Li2TiN2 [No. 164], uniaxially strained by -1.2% along [1-100]
functional: DFT-HSE06
calculated direct band gap: 2.545 eV

PtN2O2 [No. 166], pressure: 3 GPa
functional: SOGGA11-X
calculated direct band gap: 6.313 eV

GaAlAsSb [Pmm2], -1.5% biaxial strain in the (001) plane, other dimensions held
functional: DFT-HSE06
calculated direct band gap: 1.079 eV

K4H2ClBr [P2/m], +3% biaxial strain in the (001) plane, other dimensions held
functional: DD-RSH-CAM
calculated direct band gap: 6.574 eV

AgRhS2 [No. 166]
functional: DFT-HSE06
calculated direct band gap: 2.218 eV
reciprocal of the direction-averaged inverse hole effective mass: 1.375 m_0

Ba2Ag2SeTeBr2 [No. 99]
functional: HISS+SOC
calculated direct band gap: 2.259 eV
reciprocal of the direction-averaged inverse hole effective mass: 0.635 m_0
polycrystalline shear modulus in the Voigt-Reuss-Hill approximation: 13.34 GPa
aggregate Young's modulus Y (VRH): 35.31 GPa
elastic stiffness c11: 55.96 GPa
elastic stiffness c12: 22.74 GPa

Al2BP2As [I-4m2], -2.4% biaxial strain in the (001) plane
functional: vdW-DF
calculated direct band gap: 1.057 eV

cotunnite HfO2 [No. 62], (001) biaxial strain, ε = +2.4%
functional: evGW0@r2SCAN
calculated direct band gap: 5.034 eV
expt.: unstrained HfO2 (monoclinic, P21/c): smallest direct gap = 5.61 eV (powder, 300 K, diffuse reflectance)

Ag2SnSSe2 [No. 36]
functional: DFT-HSE06
calculated direct band gap: 0.884 eV

Ba3CaTa2O9 [No. 164]
functional: rVV10
calculated direct band gap: 3.399 eV

In3Al2P3As2 [Imm2], +2% biaxial strain in the (001) plane
functional: SCAN
calculated direct band gap: 1.120 eV

MgHg4Se4Te [No. 119], (001) biaxial strain, ε = +2.4%
functional: HISS+SOC
calculated direct band gap: 0.431 eV
strain energy Es: 5.019 meV per atom
mean in-plane stress (negative in compression): 1.139 GPa

ferroelectric LiTaO3, pressure: 5 GPa
functional: WC
calculated direct band gap: 3.993 eV
expt.: LiTaO3 (R3c) at ambient pressure: smallest direct gap = 4.9 eV (298 K)

MgZnCd5Te7 [No. 8], pressure: 3 GPa
functional: DFT-PBEsol
calculated direct band gap: 1.100 eV

wurtzite CdS [P63mc], -1.5% uniaxial strain along [1-100], other dimensions held
functional: PBEsol0
calculated direct band gap: 2.470 eV
expt.: unstrained CdS (hexagonal, P63mc): band gap = 2.42 eV

Al4PAs3 [No. 160], pressure: 6 GPa
functional: LC-ωPBE
calculated direct band gap: 7.905 eV